## L12 Ni3Fe
EAM (force field) results
volume: 10.4 Å³ per atom
experiment: volume 11.14 Å³/atom (diffraction)

## GeSi3O8 [#12]
PBE+D3(BJ) results
hole mass (harmonic mean over directions): 1.253 m_e

## Ge5Si [P3m1]
GGA-PBEsol results
formation energy: 0.01 eV per atom

## Hg2SSe [#115], same cell size and shape as Cd2SSe
GGA-PBE results
mean distance to the nearest neighbour: 2.606 Å
mean distance from the Hg site to its 4 nearest neighbours: 2.627 Å

## Ti2PbSrO6 [#123]
SevenNet-l3i5 (machine-learned potential) results
formation energy: -2.72 eV per atom

## GaAuCa2O4 [#123]
SevenNet-0 (machine-learned potential) results
volume: 13.6 Å³ per atom

## AlInMgO4 [#74], under biaxial strain of -2.25% in the (001) plane
r²SCAN results
mean electron effective mass: 0.33 electron masses

## tungsten disulfide, 2D sheet
GGA-PBEsol results
mean in-plane Young's modulus of the sheet: 148.0 N/m

## Fe2CoPt [R3m]
r²SCAN results
net magnetic moment: 1.99 μB per atom

## Ga6As2PSb3 [P31m]
GGA-PBE results
formation energy: -0.21 eV per atom

## CoFe7 [#65], under +1.2% shear between [010] and [001]
MEAM (force field) results
energy relative to the unstrained cell: 0.194 meV/atom
shear stress: 0.446 GPa

## TiZrBa2O6 [#123], uniaxially strained by +2.4% along [001]
MACE-MPA-0 (machine-learned potential) results
energy relative to the unstrained cell: 5.628 meV/atom
uniaxial stress, positive in tension: 5.079 GPa

## K2GeWF12 [#65]
GGA-PBE results
calculated smallest direct gap: 1.321 eV

## Pb2In [I4/mmm]
PBE+D3(BJ) results
calculated band gap: 0.00 eV

## InLaS3 [#156]
PET-OMat-S (machine-learned potential) results
formation energy: -1.23 eV per atom

## Al3Ni2Ti [#164]
GGA-PBE results
calculated band gap: 0.00 eV